Simulation summary

Compound; Space group; System; observed; Functional; Remark; Calculated band-gap energy [eV]
VPd(100) surface; Pnma; 13.8 Å slab; -; HSE; -; 0.00
Ba3Ca; P-6m2; -; -; HSEsol; -; 0.00
AgTeSe4(010) surface; P2/c; 7.9 Å slab; -; GGA-PBEsol; -; 0.00
In3Au2Sb3P2; C2/m; -; -; r²SCAN; -; 0.00
MgBi2O6; P42/mnm; (001) surface, 14.7 Å film; bulk MgBi2O6 (P42/mnm): band gap 1.8 eV (powder, optical band gap); GGA-PBEsol; doubtful: the gap is so narrow that the bands may be crossed or inverted; 0.06
InGaP2; Cm; -; InGaP2 (phase not stated): band gap 1.8 eV; LDA; -; 0.70
Y2Cr2C3; C2/m; (010) surface, 8.4 Å film; -; rMS-RPBEl; -; 0.00
Ga5AlN3As3; P31m; -; -; vdW-DF-cx; -; 0.00
SrIrIn2; Cmcm; -; -; HSE; -; 0.00
Ti6RuFe(100) surface; I4/mmm; 10.6 Å slab; -; HSE; -; 0.00
Rh6NiPt; Cmmm; -; -; HSE; -; 0.00
CoPdNi; C2/m; -; -; HISS; -; 0.00